At the PBEsol level, the (110) facet of Li2PdIn in F-43m, no. 216 (t_film = 8.9 Å) shows a work function of 4.00 eV.
At the revPBE level, a vanadium atom occupying a Si lattice site (3-fold site) in Si2CGe in R3m, no. 160 (1-in-14 replacement) shows a density of states within about 0.4 eV of the Fermi level of 0.262 states/eV per atom, a spin polarisation near the Fermi level of 29.01 %, a net spin moment of the cell of 2.668 μB and a largest spin moment on one atom of 2.005 μB.
According to PBEsol, a Ti atom occupying a Mo lattice site (Ti_Mo) in Ta2W2Mo in R3m, no. 160 (1-in-7 replacement) has a substitution energy of 0.38 eV.
At the r2SCAN+D3(BJ)-ATM level, Ti3F6Br5Cl in C2, no. 5 shows a mean electron mass of 1.50 m_e.
According to HSE06@PBE, the (10-10) facet of wurtzite Si0.5Ge0.5 (H-terminated 10.2 Å slab) (remark: doubtful: the k-mesh, or the interpolation on it, may be too coarse) has a calculated smallest direct gap of 1.469 eV.
At the vdW-DF-cx level, the (111) facet of cuprite (Cu2O) (t_film = 5.0 Å) shows an electron affinity of 4.64 eV. As measured, Cu2O (cuprite, Pn-3m) has an electron affinity of 3.3 eV (approximate).
According to PBE, a S atom occupying a P lattice site (S_P) (next to 4 Al) in GaAl5P6 in C222, no. 21 (1-in-12 replacement) has a lattice constant a of 5.510 Å, a lattice constant b of 16.36 Å, a lattice constant c of 5.524 Å, a mean distance from the doped site to its 4 nearest neighbours of 2.448 Å and a change in volume per atom of -0.564 %.
According to PBEsol, NiCu5 in Cmmm, no. 65 has a density of states within about 0.2 eV of the Fermi level of 0.378 states/eV per atom.
According to PBEsol, BaSrZrTiO6 in F-43m, no. 216 has a bulk modulus of 173 GPa.
According to PBE+D3(BJ), a sheet of 4Hb-TaSe2 in P63/mmc (3 layers) has a mean distance to the nearest neighbour of 2.595 Å, a height between the outermost atoms of 15.60 Å and a mean spacing of the layers of 6.120 Å.
According to PBE, the (11-20) facet of GaAlNAs in P3m1, no. 156 (t_film = 5.3 Å) has a calculated band gap of 0.81 eV.
At the PBE level, a neutral O vacancy defect (Vac_O) (next to 4 Zn) in MgZn2O3 in P3m1, no. 156 (in-plane biaxial strain of +0.75%, (0001) orientation (pseudocubic {111}), 24-atom simulation cell) shows a calculated widest gap near the Fermi level of 1.693 eV and a calculated gap between filled and empty levels of 1.693 eV. Measurements on MgZn2O3 (alloy, P63mc) find a band gap of 3.99 eV (film, optical transmission).
At the r2SCAN level, a freestanding sheet of In3GaSe3S (remark: doubtful) shows an ionization energy of 6.22 eV.
At the r2SCAN level, a freestanding sheet of WSSe in P-3m1, no. 164 (1 layer thick) (remark: doubtful) shows an ionization energy of 5.24 eV.
At the r2SCAN level, a Nb atom occupying a Ta lattice site (Nb_Ta) in TaVWN3 in P-6, no. 174 (16.7% Nb-doped) shows a density of states within about 0.4 eV of the Fermi level of 0.524 states/eV per atom.
At the PET-MAD-S 1.6 (machine-learned potential) level, Na3LiGa4S8 in P-4, no. 81 (remark: doubtful: the cell and its end members may not have kept one structure) shows an energy of mixing from NaGaS2 and LiGaS2 in the I-42d structure of 16.32 meV/atom.